Calculated properties

Compound  Space group  System  Theory  Remark  Result  experiment
strontium hexaferrite (SrM)  -  -  r2SCANh  the magnetic order is undecided  largest atomic moment 3.95 μB; magnetisation 0.68 T; lead of parallel spins over the best other order -258 meV per magnetic atom  saturation magnetisation 0.478 T (magnetoplumbite (M-type))
rhombohedral In₃ScSe₆  No. 146  -  a photovoltaic cell's simulation (drift-diffusion, with HSE06's gap and AMSET on r2SCAN's bands)  -  cell efficiency under the laser at 638 nm 29.8 %; fill factor under the laser at 638 nm 78 %; short-circuit current per watt under the laser at 638 nm 510 mA/W; open-circuit voltage under the laser at 638 nm 0.75 V  -
cubic In₄Mn  No. 229  (211) facet  r²SCAN  -  surface energy 0.68 J/m²  -
triclinic Ni₇Co₄Fe  No. 2  -  PBEsol+DMFT at 600 K with a fixed double counting  -  magnetic ions' share of the states at the poorer edge of the gap by DMFT, taken as 0 if there is no gap or a wide band sets it 0.00 %  -
Mg6SiO8  Fm-3m  -  r2SCAN+rVV10  -  bulk modulus 161 GPa  -
cubic Co₁₆Nb₆Ge₇  No. 225  -  r²SCAN  -  bulk modulus 208 GPa  -
tetragonal Rh₃Ge  No. 140  -  r²SCAN  -  density 11.39 g/cm³; energy above competing phases 41 meV/atom; cohesive energy 5.36 eV/atom; states at Fermi level 0.82 per eV per atom  -
rhombohedral NiPbF₆  No. 148  -  r2SCAN+U  -  volume 13.4 Å³ per atom  volume 13.71 Å³/atom (diffraction)
Mn5O8  C2/m  (001) surface  r2SCAN+U  -  surface energy 1.17 J/m²  -
half-Heusler NiScSb  -  (100) facet, ISPIN = 1  r²SCAN  -  surface energy 1.55 J/m²  -
Zr2N2Se  P63/mmc  (0001) surface  r²SCAN  -  ionization energy 6.29 eV  -
Li3Ni4SbO8  I4/mmm  -  HSE  -  density 5.73 g/cm³; energy above competing phases 57 meV/atom  -
triclinic lithium cadmium borate (LiCdBO₃)  No. 2  -  r²SCAN  -  volume 10.9 Å³ per atom  volume 10.99 Å³/atom (diffraction)
rhombohedral ThCeN₂  No. 166  ISPIN = 1  r²SCAN  -  volume 16.7 Å³ per atom  -
ZrS3  P21/m  -  r2SCAN+U+rVV10  -  shear modulus 26 GPa; Young's modulus 65 GPa  -
orthorhombic W₂Si  No. 70  -  GGA-PBEsol  -  density 15.32 g/cm³; energy above competing phases 23 meV/atom; states at Fermi level 0.42 per eV per atom  -